dhcp palladium, [11$\bar{2}$0] axis strained uniaxially by -1.6% / hybrid DFT (HSE06) / volume per atom: 15 Å3/atom [experiment: unstrained Pd (Fm-3m): volume = 14.75 Å³/atom (diffraction)]
TaCsN$_2$ in I$\bar{4}$2d, No. 122 / PET-MAD-S 1.6+D3(BJ) (machine-learned potential) / volume per atom: 21 Å3/atom
SnAu in P2$_1$/m, No. 11 / hybrid DFT (HSE06) / volume per atom: 22 Å3/atom [experiment: SnAu (P63/mmc): volume = 22.35 Å³/atom (diffraction)]
WTaNb in Imma, No. 74 / MS0 / volume per atom: 18 Å3/atom